Computed values

| Formula | Space group | Case | Method | Remark | Result | experiment |
|---|---|---|---|---|---|---|
| Hg3Se2Te | P3m1 | - | PET-OMat-S (machine-learned potential) | without LO-TO splitting | highest optical phonon frequency at Γ 158 cm-1 | - |
| ReHfS2Se2 | P3m1 | same cell size and shape as MoReS2Se2 | rev-vdW-DF2 | - | mean density of states in a window of roughly ±0.2 eV centred on EF 0.850 states/eV per atom | - |
| BST50 (BaSrTi2O6) | Fm-3m | +1.5% isotropic strain within the (001) plane | LDA | - | theoretical density 5.673 g/cm³; average nearest-neighbor distance ⟨dNN⟩ 2.123 Å; shortest Ti–X distance (X in the first shell) 1.937 Å; distance from Ti to its farthest first-shell neighbor 1.984 Å; out-of-plane strain normal to (001) -0.912 % | - |
| Cu2KSe2 | I4/mmm | - | PBEsol | - | mean density of states in a window of roughly ±0.2 eV centred on EF 0.510 states/eV per atom; ħω_p (directional average) 2.724 eV; bare in-plane plasma frequency ωp,ab 3.210 eV; bare c-axis plasma frequency ωp,c 1.285 eV; bulk resistivity × MFP, directional mean 24.12 10⁻¹⁶ Ω m²; resistivity–mean free path product in the basal plane 17.55 10⁻¹⁶ Ω m² | - |
| WNb2CN2 | I4mm | - | MS2 | doubtful: it includes the strain energy of another functional's geometry | heat of formation -0.48 eV per atom | - |
| PbCsClBr2 | P4/mmm | - | LAK | - | me* 0.26 m₀ | - |
| Ga4Fe | Im-3m | - | PBE | doubtful | atomic volume 17.2 Å3/atom | - |
| Ag2PbSnTe4 | I-4 | - | PBEsol | - | theoretical density 6.140 g/cm³; average nearest-neighbor distance ⟨dNN⟩ 2.802 Å; a-axis length 6.512 Å; unit-cell parameter c 13.42 Å; average nearest-neighbor distance at the 4-coordinate Ag site 2.763 Å | - |
| YMoSi | P4/nmm | on the lattice of YMnSi | RPBE | - | mean density of states in a window of roughly ±0.2 eV centred on EF 0.947 states/eV per atom | - |
| ordered Ga1.5Al0.5O3 | Cm | - | HSE06@PBE | - | calculated direct gap Eg,dir 4.205 eV | Ga1.5Al0.5O3 (alloy, monoclinic beta, C2/m): band gap = 5.15 eV (film, XPS energy loss onset) |
| AuMg6Sb | Amm2 | same cell size and shape as Mg6CuSb | LDA | - | mean density of states in a window of roughly ±0.2 eV centred on EF 0.324 states/eV per atom | - |
| rocksalt hafnium mononitride | - | - | PBE | - | heat of formation -1.90 eV per atom | formation enthalpy = -373.6 kJ/mol (298 K, Kubaschewski thermochemical tables) |